At the LDA+U level, scandium zinc tin oxide (Sc2ZnSnO6) (R3, #146) (remark: without LO-TO splitting) shows an ω_max(Γ) of 652 cm^-1. According to PET-OMat-S (machine-learned potential), In5P4As (R3m) (remark: without LO-TO splitting) has an ω_max(Γ) of 314 cm^-1. At the vdW-DF3-opt1 level, Hf2S3Se (Pm, #6) (remark: without LO-TO splitting) shows an ω_max(Γ) of 318 cm^-1. At the DFT-LDA level, lead silicide (Pb2Si3) (R-3m, #166) (remark: without LO-TO splitting) shows an ω_max(Γ) of 470 cm^-1. At the PET-MAD-S 1.6 (machine-learned potential) level, cadmium gallium tin arsenide (CdGa2SnAs4) (I-42m, #121) (remark: without LO-TO splitting) shows an ω_max(Γ) of 240 cm^-1. According to HSE06 hybrid DFT, rubidium sodium gold oxide (RbNa2AuO2) (Pnnm, #58) (remark: without LO-TO splitting) has an ω_max(Γ) of 616 cm^-1. At the DFT (PBEsol) level, Ga2S2Se (Cc) (-2% biaxial strain in the (001) plane) (remark: without LO-TO splitting) shows an ω_max(Γ) of 390 cm^-1. According to HSE06 hybrid DFT, RbGaIn2Cl6 (R3) (on the lattice of RbScIn2Cl6) (remark: without LO-TO splitting) has an ω_max(Γ) of 276 cm^-1. At the r2SCAN meta-GGA level, PbZn4S2Se3 (R3m, #160) (using the HgZn4S2Se3 cell parameters) (remark: without LO-TO splitting) shows an ω_max(Γ) of 367 cm^-1. According to PET-OMat-S+D3(BJ) (machine-learned potential), In3AlP3Sb (Pmm2, #25) ((100) in-plane biaxial strain of +1%) (remark: without LO-TO splitting) has an ω_max(Γ) of 389 cm^-1. At the PET-OMAD-S (machine-learned potential) level, the Na-Rb-Au compound NaRbAu2 (P4/mmm, #123) (remark: without LO-TO splitting) shows an ω_max(Γ) of 169 cm^-1. According to PET-OMAD-S (machine-learned potential), MgSnPBi (I212121, #24) (remark: without LO-TO splitting) has an ω_max(Γ) of 349 cm^-1. According to SevenNet-0 (machine-learned potential), hafnium palladium silicide (Hf2PdSi2) (Immm, #71) (remark: without LO-TO splitting) has an ω_max(Γ) of 432 cm^-1. According to vdW-DF2, TaP (I41md) (-0.8% biaxial strain in the (001) plane) (remark: without LO-TO splitting) has an ω_max(Γ) of 384 cm^-1. In experiments on unstrained TaP (I41md), the highest zone-centre phonon is 411 cm⁻¹ (single crystal, Raman at room temperature). At the HISS level, Ge2Si (Fm-3m, #225) (remark: without LO-TO splitting) shows an ω_max(Γ) of 237 cm^-1. At the rev-vdW-DF2 level, the Zr-Ni-Cu-Al compound ZrNiCuAl (F-43m, #216) (remark: without LO-TO splitting) shows an ω_max(Γ) of 269 cm^-1. According to PET-OMat-S (machine-learned potential), the Rh-Ni compound Rh2Ni3 (I4/mmm, #139) (remark: without LO-TO splitting) has an ω_max(Γ) of 254 cm^-1. At the SevenNet-0+D3(BJ) (machine-learned potential) level, rubidium zinc antimonide (RbZnSb) (P63/mmc, #194) (remark: without LO-TO splitting) shows an ω_max(Γ) of 158 cm^-1. At the DFT-LDA level, sodium indium gallium selenide (Na2InGaSe4) (I-42m, #121) (remark: without LO-TO splitting) shows an ω_max(Γ) of 266 cm^-1. According to r2SCAN meta-GGA, FeCuN (P4/nmm) (at 4 GPa) (remark: without LO-TO splitting) has an ω_max(Γ) of 546 cm^-1. At the MACE-MPA-0 (machine-learned potential) level, titanium vanadium gallium nitride (Ti3VGa2N2) (P3m1, #156) (remark: without LO-TO splitting) shows an ω_max(Γ) of 538 cm^-1. At the DFT-LDA level, CoNiCd2 (P4/mmm) (remark: without LO-TO splitting) shows an ω_max(Γ) of 240 cm^-1. At the DFT (PBEsol) level, GeB2ZrS3O3 (P1, #1) (remark: without LO-TO splitting) shows an ω_max(Γ) of 1298 cm^-1. At the PET-OMat-S (machine-learned potential) level, titanium aluminum oxide (TiAlO3) (R-3, #148) (remark: without LO-TO splitting) shows an ω_max(Γ) of 706 cm^-1.